{"formula": "tetragonal ZrTa3Cr8", "sg": "P-4m2, tetragonal", "xc": "PBEsol", "atomic volume [Å3/atom]": 13.7}
{"formula": "tetragonal Li2MgZnAs2", "sg": "P-4m2, tetragonal", "xc": "LDA", "remark": "doubtful", "effective mass of electrons [m0]": 0.15}
{"formula": "LaMgPd2Zn", "sg": "I-4m2", "case": "on the lattice of SrMgPd2Zn", "xc": "PBEsol", "phonon resistivity ρph perpendicular to c at T = 300 K [μΩ-cm]": 17.15, "phonon-induced electrical resistivity in the c direction at 300 K [μΩ-cm]": 23.57, "EPC constant λ": 0.388, "electron mean free path λ (300 K) [nm]": 7.290}
{"formula": "trigonal KAsS2", "sg": "P-3m1, trigonal", "xc": "PET-OMAD-S+D3(BJ) (machine-learned potential)", "minimum optical phonon frequency ω_min at the Γ point (imaginary modes negative) [cm-1]": 31.05}
{"formula": "monoclinic MgBe2ZnSeS3", "sg": "Cm, monoclinic", "xc": "DD-RSH-CAM", "calculated Eg [eV]": 4.21}
{"formula": "tetragonal Mg2SnSiN4", "sg": "I-42m, tetragonal", "case": "at p = 20 GPa", "xc": "HSE06", "calculated minimum vertical band gap [eV]": 3.943}
{"formula": "Cd3ZnTe3S", "sg": "Pmm2", "xc": "PBEsol+D3", "minimum optical phonon frequency ω_min at the Γ point (imaginary modes negative) [cm-1]": 15.61}
{"formula": "hexagonal BaPt5", "sg": "P6/mmm, hexagonal", "xc": "r²SCAN+D3(BJ)-ATM", "atomic volume [Å3/atom]": 19.2}
{"formula": "rhombohedral GeSiC3", "sg": "R-3m, rhombohedral", "xc": "r²SCAN+rVV10", "lattice constant a [angstrom]": 3.061, "lattice parameter c [angstrom]": 37.95, "ρ_calc [g/cm³]": 4.424, "average nearest-neighbor distance ⟨dNN⟩ [angstrom]": 1.739}
{"formula": "KNaN2Cl", "sg": "C2/m", "xc": "HSE12s", "atomic volume [Å3/atom]": 20.5}
{"formula": "MoWN4", "sg": "Pmm2", "xc": "MS1", "enthalpy of mixing ΔH_mix from the P-6m2 end members MoN2 and WN2 [meV atom⁻¹]": -2.295}
{"formula": "cubic Co4Hf3V", "sg": "Im-3m, cubic", "xc": "TPSS", "remark": "doubtful: it includes the strain energy of another functional's geometry", "ΔHf [eV per atom]": -0.31}
{"formula": "orthorhombic TiNiAl4", "sg": "Amm2, orthorhombic", "xc": "SevenNet-l3i5 (machine-learned potential)", "ΔHf [eV per atom]": -0.38}
{"formula": "monoclinic Zn3PI3", "sg": "Pm, monoclinic", "xc": "GLLB-SC", "calculated Eg [eV]": 3.19}
{"formula": "Sc2AlN3", "sg": "Immm", "case": "+3.6% uniaxial strain along [010]", "xc": "PBEsol", "atomic volume [Å3/atom]": 10.5}
{"formula": "rhombohedral Ba2STe", "sg": "R-3m, rhombohedral", "xc": "PBEsol", "calculated Eg [eV]": 1.39}
{"formula": "tetragonal PdAg8", "sg": "I4/mmm, tetragonal", "xc": "PBEsol", "atomic volume [Å3/atom]": 16.4}
{"formula": "rhombohedral Cd7S4Se3", "sg": "R3m, rhombohedral", "xc": "PBEsol", "ΔHf [eV per atom]": -0.60}
{"formula": "monoclinic BaLaZn2Si2", "sg": "C2/m, monoclinic", "xc": "LDA", "calculated Eg [eV]": 0.00}
{"formula": "rhombohedral Ca2ScIO6", "sg": "R3, rhombohedral", "xc": "HSE06", "remark": "without LO-TO splitting", "highest Γ-point phonon frequency [cm-1]": 692}
{"formula": "monoclinic CaGeCl4", "sg": "C2/m, monoclinic", "xc": "vdW-DF2", "minimum optical phonon frequency ω_min at the Γ point (imaginary modes negative) [cm-1]": -59.31}
{"formula": "tetragonal CdAs2", "sg": "I4_122, tetragonal", "case": "biaxial ε∥ = -3%, (110) plane", "xc": "HSE06", "remark": "without LO-TO splitting", "highest Γ-point phonon frequency [cm-1]": 272}
{"formula": "hexagonal CdTe", "measured": "CdTe (F-43m): volume 34.01 Å³/atom (diffraction)", "xc": "PBEsol+D3(BJ)", "atomic volume [Å3/atom]": 33.1}
{"formula": "orthorhombic V3WSi2", "sg": "Fmm2, orthorhombic", "case": "in the Ta3WSi2 lattice", "xc": "r²SCAN+SOC", "D(E) averaged from about 0.2 eV below to about 0.2 eV above EF [states/eV per atom]": 1.009}